DFT results

[HSE06@PBE] α-silicon nitride: calculated band gap = 6.1 eV; vs experiment: optical gap 5.6 eV (powder, diffuse reflectance edge)
[DFT (PBEsol)] Zr2N2O in Pnma: volume = 11 Å³/atom
[DFT (PBE)] Ta3SbO10 in Pm: density = 6.916 g/cm³, mean distance to the nearest neighbour = 1.944 Å, lattice constant a = 3.879 Å, lattice constant b = 3.881 Å, lattice constant c = 13.15 Å, β of the conventional cell = 90.01 °
[DFT (PBE)] Y2Sc3N5 in R-3m: volume = 13 Å³/atom